DFT results

With DFT-PBE, we obtain for PbSiGe (Cm) a V/N of 28.1 Å^3/atom.

With DFT (r2SCAN), we obtain for TaNbN2 (P-6m2) (+4.5% [11-20] uniaxial strain) a V/N of 11.1 Å^3/atom.

In experiments on CsCl (Fm-3m) at ambient pressure, the volume is 43.24 Å³/atom (diffraction). Calculations on rock-salt CsCl (at 3 GPa) with LAK yield a V/N of 37.4 Å^3/atom.

With DFT (LDA), we obtain for GeSiO4 (Pmn21) a V/N of 8.4 Å^3/atom.

Calculations on MgZnO2 (P3m1) ((0001) in-plane biaxial strain of +2.4%) with PET-OMat-S+D3(BJ) (machine-learned potential) yield a V/N of 12.2 Å^3/atom.

In the lab, FeNi3 (Pm-3m) shows a volume of 11.14 Å³/atom (diffraction). Calculations on FeNi3 (P4/mmm) with EAM (force field) yield a V/N of 11.1 Å^3/atom.

Calculations on Ta3NbO10 (Pm) ((001) in-plane biaxial strain of +1%) with SevenNet-l3i5 (machine-learned potential) yield a V/N of 14.4 Å^3/atom.

With DFT-PBE, we obtain for Ti3B2Si (P63/mmc) ((0001) in-plane biaxial strain of +1.6%) a V/N of 13.4 Å^3/atom.

Experimentally, unstrained Al2Cu (I4/mcm) has a volume of 14.96 Å³/atom (diffraction). Calculations on Al2Cu (P-3m1) ((11-20) in-plane biaxial strain of +3%) with PET-OMat-S (machine-learned potential) yield a V/N of 15.1 Å^3/atom.

Calculations on La4Mn3FeSi4 (Pmm2) ((001) in-plane biaxial strain of -3%) with PET-OMat-S (machine-learned potential) yield a V/N of 20.3 Å^3/atom.

Calculations on NbMoCSi (R3m) ((11-20) in-plane biaxial strain of -2.4%) with PET-MAD-S 1.6 (machine-learned potential) yield a V/N of 13.2 Å^3/atom.

Calculations on FeSb (P63/mmc) with DFT-PBEsol (remark: not the ground state) yield a V/N of 16.7 Å^3/atom.